First-principles data

Calculations on a Bi substitutional on Mg in magnesium orthosilicate [Fd-3m] (25% Bi-doped) with DD-r2SCANH (remark: doubtful) yield a computed widest gap near the Fermi level of 2.846 eV. As measured, undoped Mg2SiO4 (forsterite, Pnma) has an optical gap of 7.5 eV (single crystal, onset of absorption, possibly excitonic, band gap may be higher, optical transmission).

With HSE12, we obtain for Pb8S5Se3 [P2/m] a computed widest gap near the Fermi level of 0.966 eV and a computed gap between filled and empty levels of 0.966 eV.

With HSE06, we obtain for a Te substitutional on vanadium in gurimite (barium orthovanadate) (25% Te-doped) (remark: doubtful: a missing or small moment may come from starting with too little spin, or none) a computed widest gap near the Fermi level of 2.367 eV, a computed gap between filled and empty levels of 0.000 eV, a net spin moment of the cell of 0.000 μB and a largest spin moment on one atom of 0.000 μB. When undoped Ba3V2O8 (R-3m) is measured, the band gap is 3.8 eV (powder, diffuse reflectance).

With LDA, we obtain for a neutral Ge vacancy defect (site 1 of 4) in Sn3Ge4Se2Te5 [Cm] (supercell size: 42 atoms) a computed widest gap near the Fermi level of 0.364 eV and a computed gap between filled and empty levels of 0.000 eV.

Calculations on W2Fe3Al2 [R3m] with HSE06 yield a computed widest gap near the Fermi level of 0.492 eV and a computed gap between filled and empty levels of 0.492 eV.

Calculations on a Be substitutional on Mg (next to 1 S and 3 Se) in Mg2Cd3S2Se3 [Cm] (1/6 substitution) with r²SCAN yield a computed widest gap near the Fermi level of 1.701 eV and a computed gap between filled and empty levels of 1.701 eV.

With DD-RSH-CAM, we obtain for bismuth oxyselenide [I4/mmm] a computed widest gap near the Fermi level of 1.039 eV and a computed gap between filled and empty levels of 1.039 eV.

With r2SCAN+rVV10, we obtain for BiTaO4 [P-1] a computed widest gap near the Fermi level of 3.422 eV and a computed gap between filled and empty levels of 3.422 eV. In experiments on it, the band gap is 3.06 eV (powder, UV-vis diffuse reflectance).

With PBEsol, we obtain for a neutral Pt vacancy defect in pyrite platinum diphosphide (supercell size: 24 atoms) a computed widest gap near the Fermi level of 0.266 eV and a computed gap between filled and empty levels of 0.000 eV.

With PBEsol, we obtain for YScTa2O8 [C2] a computed widest gap near the Fermi level of 3.745 eV and a computed gap between filled and empty levels of 3.745 eV.

Calculations on a neutral S vacancy defect (site 4 of 4) in Mg2Zn3S4Se [Imm2] (supercell size: 30 atoms) with HSE06 yield a computed widest gap near the Fermi level of 2.793 eV and a computed gap between filled and empty levels of 2.793 eV.

With HSE06, we obtain for a Pb substitutional on In in In6Ga2PtO8 [Fm-3m] (1/12 substitution) a computed widest gap near the Fermi level of 0.889 eV and a computed gap between filled and empty levels of 0.000 eV.

Calculations on a P substitutional on Te (site 1 of 3) in Mg2CdTe3 [Cc] (1/18 substitution) with HSE06 (remark: doubtful: a missing or small moment may come from starting with too little spin, or none) yield a computed widest gap near the Fermi level of 2.580 eV and a computed gap between filled and empty levels of 0.000 eV.

With DD-r2SCANH, we obtain for a Ga substitutional on Al (site 3 of 4) in ScAlN2 [Pm] (1/8 substitution) a computed widest gap near the Fermi level of 4.992 eV and a computed gap between filled and empty levels of 4.992 eV.

Calculations on a neutral In-on-Gd antisite (site 1 of 2) in Gd3InO6 [Cmc2_1] (supercell size: 40 atoms) with HSE06 yield a computed widest gap near the Fermi level of 3.642 eV, a computed gap between filled and empty levels of 3.642 eV, a net spin moment of the cell of 77 μB and a largest spin moment on one atom of 6.936 μB.

Calculations on a Cl substitutional on F in rubidium hexafluorozirconate [P-3m1] (1/18 substitution) with HSE06 yield a computed widest gap near the Fermi level of 7.333 eV and a computed gap between filled and empty levels of 7.333 eV.

With PBEsol, we obtain for a neutral Br vacancy defect (5-fold site) in Cs5Br3I2 [C2/m] (supercell size: 30 atoms) (remark: doubtful: the moment doesn't fit the electron count, so bands are partly filled on this k-mesh) a computed widest gap near the Fermi level of 3.444 eV and a computed gap between filled and empty levels of 0.000 eV.

Calculations on a Bi substitutional on As in Li4SrAs2 [R-3m] (1/14 substitution) with HSE06 yield a computed widest gap near the Fermi level of 1.435 eV and a computed gap between filled and empty levels of 1.435 eV.

With r2SCAN0, we obtain for a neutral O vacancy defect (next to 4 Ca and 1 Pt) in Ca2PtO4 [Pbam] (supercell size: 28 atoms) a computed widest gap near the Fermi level of 3.264 eV and a computed gap between filled and empty levels of 3.264 eV.

With r2SCAN+D3(BJ), we obtain for a neutral Pt-on-S antisite (site 2 of 4) in ZrSnPt2S8 [P-3m1] (supercell size: 36 atoms) a computed widest gap near the Fermi level of 0.802 eV and a computed gap between filled and empty levels of 0.802 eV.

Calculations on an In substitutional on Ge in PbGeP2O8 [C2/c] (1/4 substitution) with DD-RSH-CAM yield a computed widest gap near the Fermi level of 5.800 eV, a computed gap between filled and empty levels of 1.408 eV, a net spin moment of the cell of 1 μB and a largest spin moment on one atom of 0.213 μB.

With HSE06, we obtain for EuI2 [Pbca] a computed widest gap near the Fermi level of 3.378 eV, a computed gap between filled and empty levels of 3.378 eV and a largest spin moment on one atom of 6.983 μB.

With r2SCAN+D3(BJ), we obtain for a neutral Tl-on-Na antisite in Fr2NaTlCl6 [Fm-3m] (supercell size: 40 atoms) a computed widest gap near the Fermi level of 2.399 eV and a computed gap between filled and empty levels of 1.666 eV.

With HSE06, we obtain for a N substitutional on O (site 1 of 2) in Pb2SeO4F2 [C2/c] (1/16 substitution) a computed widest gap near the Fermi level of 2.479 eV, a computed gap between filled and empty levels of 2.479 eV, a net spin moment of the cell of 1 μB and a largest spin moment on one atom of 0.662 μB.

With DD-RSH-CAM, we obtain for Ag substituting for Cu in CuAlTe2 [I-42d] (1 in 8) a computed widest gap near the Fermi level of 2.266 eV and a computed gap between filled and empty levels of 2.266 eV. In the lab, undoped CuAlTe2 (I-42d) shows a band gap of 2.18 eV (single crystal, 80 K, absorption edge from transmission and reflection).

Calculations on a neutral In vacancy defect (site 1 of 6) in In3Se2S [P3m1] (supercell size: 36 atoms) with r2SCAN+D3(BJ) (remark: doubtful: the moment doesn't fit the electron count, so bands are partly filled on this k-mesh) yield a computed widest gap near the Fermi level of 0.279 eV and a computed gap between filled and empty levels of 0.000 eV.

Calculations on V substituting for Zr in Zr2N2O [Immm] (under +3% of biaxial strain in the (100) plane (on the ordered crystal's own axes), 25% V) with GW (G0W0@r2SCAN) (remark: doubtful) yield a computed widest gap near the Fermi level of 1.397 eV.

With HSE06, we obtain for 4H-silicon carbide [P6_3mc] a computed widest gap near the Fermi level of 3.175 eV and a computed gap between filled and empty levels of 3.175 eV. Experiment gives SiC (P63mc) a band gap of 3.27 eV (4H).

Calculations on a neutral Te vacancy defect (next to 5 Pb and 1 Sr) in SrPb3Te4 [Cmmm] (supercell size: 32 atoms) with AM05 (remark: doubtful) yield a computed widest gap near the Fermi level of 0.457 eV.

With HSE06, we obtain for SrGa4O7 [C2/c] a computed widest gap near the Fermi level of 4.368 eV and a computed gap between filled and empty levels of 4.368 eV.

With vdW-DF2, we obtain for neutral interstitial W in silver bismuth tungstate [C2/m] (supercell size: 24 atoms) a computed widest gap near the Fermi level of 0.746 eV and a computed gap between filled and empty levels of 0.034 eV.

Calculations on a neutral O vacancy defect (2-fold site) in a sheet of hafnium molybdate (supercell size: 33 atoms) with HSE06 yield a computed widest gap near the Fermi level of 2.710 eV and a computed gap between filled and empty levels of 2.070 eV.